crystal, space group, system, method, remark, result, measured
Ba4BeO3Te2, P63/mmc, -, "an independent-particle absorption spectrum (r²SCAN, shifted to HSE06's gap)", -, Δn at 589 nm 0.005; real part of the complex refractive index at 589 nm 2.23; theoretical optical absorption edge minus bandgap 0.16 eV, -
Mg2CoMoO6, R3, -, r²SCAN+U, -, formation energy -2.25 eV/atom, -
NaPF6, P312, -, r2SCAN, -, theoretical direct band gap 8.65 eV, -
montroydite (HgO), -, -, r2SCAN, -, average effective mass of the heavier carrier 1.37 m₀, -
SrCaN, R3m, -, "phonons alone in PBEsol, at 300 K", -, 300 K mean free path of conduction electrons 31.7 nm, -
CaRhPdGe2, I-4m2, -, r2SCAN, -, average volume per atom 18.2 Å^3/atom, -
SrMn2Bi2, P-3m1, -, r2SCAN, -, "electron effective mass for density of states calculations 2.29 m₀; effective electron mass mn* in the direction of lowest mass 0.65 m₀; heaviest principal electron mass 1.59 m₀; CB to CB+1 separation ΔE at the CBM k-point 0.80 eV; m*_DOS,h 0.79 m₀; lowest hole effective mass in any crystal direction 0.29 m₀", -
CsNa2Bi, R-3m, -, PBE, -, formation energy -0.37 eV/atom, -
Ti3AlO, Pm-3m, -, r2SCAN, the magnetic order is undecided, largest local moment 0.28 Bohr magnetons; magnetic polarization J 0.24 T; absolute DOS spin polarization at EF 31 %; energetic preference for ferromagnetism over the lowest-lying alternative ordering 2 meV per magnetic atom, -
Ta5SeS, I4mm, -, r2SCAN, -, formation energy -0.52 eV/atom, -
KNaAl2Se4, I422, -, r²SCAN+rVV10, -, average volume per atom 24.2 Å^3/atom, -
Ba2ZnAs2, Ibam, -, "r²SCAN with independent particles and r²SCAN's gap, where absorption reaches 1 per μm", "by direct transitions alone, 0.20 eV above the indirect gap", photon energy at α = 1 × 10⁴ cm⁻¹ 1.16 eV, -
KBrF4, I4/mcm, -, "r²SCAN, of the electrons alone, at long wavelengths", -, n_max − n_min 0.095; index of refraction 1.518, -
LiMnSb, P4/nmm, -, "r²SCAN, averaged at 300 K", -, average hole effective mass 0.83 m₀, -
Sr2Nb2O7, Cmc2_1, window: 120 160, r2SCAN, -, Raman shift of the strongest line from 120 to 160 cm⁻¹ 129 1/cm; scattering efficiency S of the strongest band at Raman shifts from 120 to 160 cm⁻¹ 57.4 10⁻⁹ per cm and steradian; total Raman efficiency S_tot in the 120–160 cm⁻¹ window without LO lines 164.7 10⁻⁹ per cm and steradian; fraction of the full spectrum's integrated Raman intensity due to the strongest line from 120 to 160 cm⁻¹ 2 %; ω_max(Γ) without LO-TO splitting 859 1/cm, "highest zone-centre phonon 864.9 cm⁻¹ (300 K, Raman scattering)"
enstatite (MgSiO3), -, -, r2SCAN, -, high-frequency dielectric constant 2.73; wavenumber of the softest optical phonon 84 1/cm; highest Γ-point phonon frequency including LO–TO splitting 1152 1/cm; Pekar factor 1/ε∞ − 1/ε_0 0.221, "electronic permittivity 2.76 (along a, 60 K, polarised infrared reflectance)"
LiMgPt2Sb2, P-4m2, "wavelength: 633, thickness: 10", PBEsol, -, minimum plasma energy over polarizations 6.17 eV; spectral bandwidth of optical hyperbolicity 0.00 eV; ΔR between polarizations at 633 nm 0 points, -
Mg2Cu2GeSi, P4mm, -, r2SCAN, -, magnetization M 0.00 Bohr magnetons per atom, -
MoO2, I4/m, -, r2SCAN, -, magnetization M 0.00 Bohr magnetons per atom, -
BaAg4Te3, P4/mmm, -, r²SCAN+rVV10, -, formation energy -0.56 eV/atom, -
Ni2AlSi3, Pn-3m, -, r2SCAN, -, spectrally averaged (700–1350 nm) volume-normalised absorption of a small nanosphere in water 10.4 μm² per μm³; spectrally averaged (400–700 nm) volume-normalised absorption of a small nanosphere in water 9.4 μm² per μm³, -
Sc2RuIn, Fm-3m, -, PBE, -, magnetization M 0.00 Bohr magnetons per atom, -
ThTe4, I4/mmm, -, "r²SCAN, for the best-conducting or the mean polarisation", -, energy of the lowest-lying plasmon mode for the most conducting or the mean polarization 16.58 eV, -
Mg2CdMoO6, R3, -, BEEF-vdW, -, formation energy -2.09 eV/atom, -
Cs2Ti3O7, P2_1/c, -, r²SCAN+rVV10, -, magnetization M 0.00 Bohr magnetons per atom, -
SrMgGe, Pnma, -, r²SCAN+rVV10, -, mass density 4.01 g/cm3; decomposition energy ΔEd (compound minus competing phases) 9 meV per atom; cohesion energy 3.25 eV/atom, -
Rb2WO4, Fddd, -, r2SCAN, -, magnetization M 0.00 Bohr magnetons per atom, -
Y2Sc3Pt2, C2/c, -, r2SCAN, -, magnetization M 0.00 Bohr magnetons per atom, -
TlAlSe2, I4/mcm, -, r2SCAN, -, high-frequency dielectric constant ε∞ (r2SCAN) 7.62, -
Pb3SnSe3Br2, P3m1, -, "r²SCAN+rVV10, averaged at 300 K", -, average hole effective mass 0.33 m₀, -
Re3N, P-6m2, -, PBEsol, -, room-temperature resistivity 13.2 μΩ cm, -
CrB-type YSi, Cmcm, -, PBEsol, -, "minimum eigenvalue of the electron-phonon resistivity tensor ρe-ph at room temperature 11.29 μΩ cm; ρ_max/ρ_min over crystal directions 5.95; square-wire resistivity ρ (w = 8 nm, T = 300 K) 16.6 μΩ cm", -